{"formula": "2H-SnS2", "sg": "P-3m1, no. 164", "case": "+1% uniaxial strain along [1-100]", "xc": "PET-MAD-S 1.6+D3(BJ) (machine-learned potential)", "cell volume per atom [Å^3/atom]": 23.0}
{"formula": "trigonal YLaO3", "sg": "P3m1, no. 156", "xc": "SevenNet-l3i5 (machine-learned potential)", "cell volume per atom [Å^3/atom]": 15.3}
{"formula": "orthorhombic VHfN2", "sg": "Pmmm, no. 47", "case": "-1.5% biaxial strain in the (001) plane", "xc": "SevenNet-0 (machine-learned potential)", "cell volume per atom [Å^3/atom]": 10.3}
{"formula": "orthorhombic Cr2Ca2O5", "sg": "Pbam, no. 55", "xc": "r2SCAN meta-GGA", "remark": "not the ground state", "cell volume per atom [Å^3/atom]": 11.6}
{"formula": "cubic Hf4C3N", "sg": "Pm-3m, no. 221", "xc": "PET-MAD-S 1.6 (machine-learned potential)", "cell volume per atom [Å^3/atom]": 12.3}
{"formula": "monoclinic VTaO5", "sg": "Pm, no. 6", "xc": "DFT-LDA", "cell volume per atom [Å^3/atom]": 11.9, "experimental value": "VTaO5 (Pnma): volume = 16.19 Å³/atom (diffraction)"}
{"formula": "monoclinic Ti5ZrN6", "sg": "C2/m, no. 12", "case": "+1.2% uniaxial strain along [100]", "xc": "GFN1-xTB (tight binding)", "cell volume per atom [Å^3/atom]": 9.3}
{"formula": "cubic PtBaP", "sg": "P213, no. 198", "case": "-1.5% uniaxial strain along [111]", "xc": "DFT (PBEsol)", "cell volume per atom [Å^3/atom]": 23.0}
{"formula": "monoclinic Nb6AsP5", "sg": "Cm, no. 8", "case": "+2% uniaxial strain along [001]", "xc": "DFT (PBE)", "cell volume per atom [Å^3/atom]": 16.4}
{"formula": "AsSI", "sg": "Pnma", "case": "-1% biaxial strain in the (001) plane", "xc": "r²SCAN+D3(BJ)", "cell volume per atom [Å^3/atom]": 27.1}
{"formula": "trigonal NbSSe", "sg": "P3m1, no. 156", "xc": "PBE+D3(BJ)", "cell volume per atom [Å^3/atom]": 20.0}
{"formula": "monoclinic V3HfC4", "sg": "C2/m, no. 12", "xc": "DFT (PBE)", "cell volume per atom [Å^3/atom]": 9.9}
{"formula": "tetragonal InBP2", "sg": "P-4m2, no. 115", "xc": "LAK", "cell volume per atom [Å^3/atom]": 18.4}
{"formula": "ZB InP", "case": "+1.5% biaxial strain in the (001) plane", "xc": "PBE+D3(BJ)", "cell volume per atom [Å^3/atom]": 26.1, "experimental value": "unstrained InP (F-43m): volume = 25.41 Å³/atom (diffraction)"}
{"formula": "hexagonal WPF", "sg": "P-6m2, no. 187", "xc": "rev-vdW-DF2", "cell volume per atom [Å^3/atom]": 15.0}
{"formula": "Ruddlesden-Popper TiSr2O4", "sg": "I4/mmm, no. 139", "case": "at 4 GPa", "xc": "rigid-ion Morse (force field)", "cell volume per atom [Å^3/atom]": 13.4, "experimental value": "TiSr2O4 (I4/mmm) at ambient pressure: volume = 13.58 Å³/atom (diffraction)"}
{"formula": "Sc3P2", "sg": "P4/m", "case": "-0.5% biaxial strain in the (001) plane", "xc": "SevenNet-l3i5 (machine-learned potential)", "cell volume per atom [Å^3/atom]": 19.0}
{"formula": "cubic MnCsF3", "sg": "Pm-3m, no. 221", "xc": "CHGNet 0.3.0 (machine-learned potential)", "cell volume per atom [Å^3/atom]": 16.8}
{"formula": "CsCl-type AlRu", "case": "+1.6% uniaxial strain along [001]", "xc": "PET-MAD-S 1.6 (machine-learned potential)", "cell volume per atom [Å^3/atom]": 13.3, "experimental value": "unstrained AlRu (Pm-3m): volume = 13.39 Å³/atom (diffraction)"}
{"formula": "rhombohedral CdPbSSe", "sg": "R3m, no. 160", "case": "+1% biaxial strain in the (11-20) plane", "xc": "PET-OMAD-S (machine-learned potential)", "cell volume per atom [Å^3/atom]": 24.1}
{"formula": "rhombohedral AlAuAg", "sg": "R3m, no. 160", "xc": "EAM (force field)", "remark": "doubtful: it relaxed to a cell whose proportions differ from the given one's by over 8%", "cell volume per atom [Å^3/atom]": 16.9}
{"formula": "trigonal NbSbBr", "sg": "P3m1, no. 156", "xc": "rev-vdW-DF2", "cell volume per atom [Å^3/atom]": 24.7}
{"formula": "rhombohedral Ru2N", "sg": "R-3m, no. 166", "xc": "MACE-MPA-0 (machine-learned potential)", "cell volume per atom [Å^3/atom]": 11.2}
{"formula": "hexagonal InAg2", "sg": "P63/mmc, no. 194", "xc": "DFT (PBE)", "cell volume per atom [Å^3/atom]": 19.8}
{"formula": "InSb-I", "case": "+1.5% biaxial strain in the (001) plane", "xc": "DFT (PBEsol)", "cell volume per atom [Å^3/atom]": 34.7, "experimental value": "unstrained InSb (F-43m): volume = 34.12 Å³/atom (diffraction)"}
{"formula": "monoclinic ordered Si0.5Ge2.5N4", "sg": "Pm, no. 6", "xc": "r2SCAN meta-GGA", "cell volume per atom [Å^3/atom]": 12.0}
{"formula": "rhombohedral MoNb3O6", "sg": "R3, no. 146", "xc": "DFT (PBEsol)", "cell volume per atom [Å^3/atom]": 11.1}
{"formula": "Cu2InGaO4", "sg": "P-6m2", "case": "+1.5% uniaxial strain along [0001]", "xc": "DFT (PBE)", "cell volume per atom [Å^3/atom]": 12.8}
{"formula": "Cd3HgSe2Te2", "sg": "Pmm2", "case": "-3% biaxial strain in the (001) plane", "xc": "Stillinger-Weber (force field)", "cell volume per atom [Å^3/atom]": 29.8}
{"formula": "monoclinic NiFe2Mn", "sg": "C2/m, no. 12", "case": "+2% biaxial strain in the (001) plane", "xc": "DFT (PBEsol)", "remark": "doubtful", "cell volume per atom [Å^3/atom]": 10.6}
{"formula": "orthorhombic Nb3Hf2", "sg": "Fmmm, no. 69", "case": "-0.75% biaxial strain in the (100) plane", "xc": "PET-OMat-S (machine-learned potential)", "cell volume per atom [Å^3/atom]": 19.7}
{"formula": "rock-salt GaTe", "sg": "Fm-3m, no. 225", "xc": "optB88-vdW", "cell volume per atom [Å^3/atom]": 26.9, "experimental value": "GaTe (C2/m): volume = 29.94 Å³/atom (diffraction)"}